Simulation summary

Within GGA-PBE, LiNa2F3 [P-3m1] (+1% biaxial strain in the (0001) plane) is found to have a frequency of the lowest Γ-point optical mode (negative values denote imaginary frequencies) of 103.5 cm⁻¹.
A 2D sheet of C (+3% uniaxial strain along a shortest lattice vector) was studied in LDA, where its frequency of the lowest Γ-point optical mode (negative values denote imaginary frequencies) equals 895.0 cm⁻¹.
Within SevenNet-l3i5 (machine-learned potential), BaSrAs [I4/mmm] is found to have a frequency of the lowest Γ-point optical mode (negative values denote imaginary frequencies) of 15.19 cm⁻¹.
Within PET-OMAD-S (machine-learned potential), GaVC2 [P63mc] is found to have a frequency of the lowest Γ-point optical mode (negative values denote imaginary frequencies) of 83.65 cm⁻¹.
Within GGA-PBEsol, MgCs3Cl5 [I4/mcm] is found to have a frequency of the lowest Γ-point optical mode (negative values denote imaginary frequencies) of 29.86 cm⁻¹.
AlGaLi2O4 [Pc] was studied in MACE-MPA-0+D3(BJ) (machine-learned potential), where its frequency of the lowest Γ-point optical mode (negative values denote imaginary frequencies) equals 151.0 cm⁻¹.
α-quartz GeO2 [P3_221] was studied in GGA-PBEsol, where its frequency of the lowest Γ-point optical mode (negative values denote imaginary frequencies) equals 120.4 cm⁻¹, its average electronic part of the relative permittivity equals 3.176, its mean long-wavelength refractive index equals 1.782 and its optical birefringence (extraordinary minus ordinary) equals 0.031. Experiment gives it a refractive index of 1.735 (quartz) and a size of the birefringence of 0.04 (hexagonal). Experiment gives GeO2 (P42/mnm) an electronic permittivity of 4.4 (along c).
Pd3Co3Fe2 [Fmmm] was studied in MACE-MPA-0 (machine-learned potential), where its frequency of the lowest Γ-point optical mode (negative values denote imaginary frequencies) equals 60.13 cm⁻¹.
Within MACE-MPA-0+D3(BJ) (machine-learned potential), Al2Ga2PSb3 [Pm] (+2.25% biaxial strain in the (001) plane, other dimensions held) is found to have a frequency of the lowest Γ-point optical mode (negative values denote imaginary frequencies) of 52.82 cm⁻¹.
L10 FeNi [P4/mmm] (-1% biaxial strain in the (001) plane) was studied in SevenNet-l3i5 (machine-learned potential), where its frequency of the lowest Γ-point optical mode (negative values denote imaginary frequencies) equals 185.1 cm⁻¹.
TiZrO4 [Cmmm] (+0.75% uniaxial strain along [001]) was studied in rigid-ion Morse (force field), where its frequency of the lowest Γ-point optical mode (negative values denote imaginary frequencies) equals 179.9 cm⁻¹.
Within GGA-PBEsol, cubic perovskite YAlO3 [Pm-3m] is found to have a frequency of the lowest Γ-point optical mode (negative values denote imaginary frequencies) of -81.55 cm⁻¹ and an average electronic part of the relative permittivity of 4.682. In experiments on YAlO3 (orthorhombic distorted perovskite (Pbnm), Pnma), the electronic permittivity is 3.677 (single crystal, along a, 300 K, spectroscopic ellipsometry).
SnNbS4 [P-3m1] was studied in r²SCAN+rVV10, where its frequency of the lowest Γ-point optical mode (negative values denote imaginary frequencies) equals 30.13 cm⁻¹.
Within MACE-MPA-0 (machine-learned potential), InN (+1% biaxial strain in the (0001) plane) is found to have a frequency of the lowest Γ-point optical mode (negative values denote imaginary frequencies) of 92.38 cm⁻¹.
Within PET-OMat-S (machine-learned potential), V3Ta3N4 [P4mm] is found to have a frequency of the lowest Γ-point optical mode (negative values denote imaginary frequencies) of 40.66 cm⁻¹.
LiCsSO4 [P6_3] was studied in GGA-PBE, where its frequency of the lowest Γ-point optical mode (negative values denote imaginary frequencies) equals 51.08 cm⁻¹, its average electronic part of the relative permittivity equals 2.358, its mean long-wavelength refractive index equals 1.536 and its optical birefringence (extraordinary minus ordinary) equals -0.003.
Within GGA-PBEsol, Ru3Ir [Pm-3m] is found to have a frequency of the lowest Γ-point optical mode (negative values denote imaginary frequencies) of 124.0 cm⁻¹.
Cd4Te3Se [P-43m] was studied in PET-OMAD-S (machine-learned potential), where its frequency of the lowest Γ-point optical mode (negative values denote imaginary frequencies) equals 32.16 cm⁻¹.
Cu2InScO4 [P-3m1] was studied in MACE-MPA-0 (machine-learned potential), where its frequency of the lowest Γ-point optical mode (negative values denote imaginary frequencies) equals 36.11 cm⁻¹.
Within PET-OMat-S (machine-learned potential), Na3SbTe4 [Pm-3m] is found to have a frequency of the lowest Γ-point optical mode (negative values denote imaginary frequencies) of -41.75 cm⁻¹.
AlIr3 [Pm-3m] (on the lattice of Ir3In) was studied in r²SCAN, where its frequency of the lowest Γ-point optical mode (negative values denote imaginary frequencies) equals 63.35 cm⁻¹.
AlIn2ScN4 [P3m1] (on the lattice of ScIn2GaN4) was studied in r²SCAN, where its frequency of the lowest Γ-point optical mode (negative values denote imaginary frequencies) equals 71.98 cm⁻¹.
Sb2FeNiS2 [Pm] was studied in PET-OMat-S (machine-learned potential), where its frequency of the lowest Γ-point optical mode (negative values denote imaginary frequencies) equals 62.93 cm⁻¹.
Sr2SO5 [C2/m] was studied in GGA-PBEsol, where its frequency of the lowest Γ-point optical mode (negative values denote imaginary frequencies) equals 29.94 cm⁻¹.
Within GFN1-xTB (tight binding), a sheet of NbSe2 (on the lattice of MoSe2) is found to have a frequency of the lowest Γ-point optical mode (negative values denote imaginary frequencies) of 107.7 cm⁻¹.
NbYO4 [P-4m2] was studied in revPBE, where its frequency of the lowest Γ-point optical mode (negative values denote imaginary frequencies) equals -200.9 cm⁻¹, its average electronic part of the relative permittivity equals 6.829 and its mean long-wavelength refractive index equals 2.613.
BaH2 [Fm-3m] was studied in r²SCAN, where its frequency of the lowest Γ-point optical mode (negative values denote imaginary frequencies) equals 536.8 cm⁻¹.
Within PET-OMat-S (machine-learned potential), Ni7CoSi3Ge [Pm] is found to have a frequency of the lowest Γ-point optical mode (negative values denote imaginary frequencies) of 103.9 cm⁻¹.
HfTiO4 [Cmmm] (on the lattice of SnHfO4) was studied in GGA-PBEsol, where its frequency of the lowest Γ-point optical mode (negative values denote imaginary frequencies) equals -275.9 cm⁻¹, its average electronic part of the relative permittivity equals 6.393 and its mean long-wavelength refractive index equals 2.528. Experimentally, HfTiO4 (orthorhombic, Pbcn) has a refractive index of 2.08 (film, at 550 nm, as deposited, XPS Hf:Ti 0.48:0.52).
HfZrO4 [Cmmm] (+0.5% biaxial strain in the (001) plane) was studied in GGA-PBE, where its frequency of the lowest Γ-point optical mode (negative values denote imaginary frequencies) equals 106.6 cm⁻¹, its average electronic part of the relative permittivity equals 4.859 and its mean long-wavelength refractive index equals 2.204.
Within rigid-ion Morse (force field), ZnSiO3 [R3c] is found to have a frequency of the lowest Γ-point optical mode (negative values denote imaginary frequencies) of 169.2 cm⁻¹.
Ga2InAs2Sb [Imm2] (+1% biaxial strain in the (001) plane) was studied in PET-OMat-S (machine-learned potential), where its frequency of the lowest Γ-point optical mode (negative values denote imaginary frequencies) equals 50.75 cm⁻¹.